C6H4BrNO (P21): theory against experiment

Volume. Calculations give 11.7 Å³/atom with rVV10, 12.69 Å³/atom with HSE06+D3, 12.05 Å³/atom with r2SCAN+D3(BJ)-ATM, 11.87 Å³/atom with r2SCAN+D3(BJ), 12.28 Å³/atom with optPBE-vdW and 12.04 Å³/atom with r2SCAN+D4. Measurements give 11.84 Å³/atom (100 K, diffraction).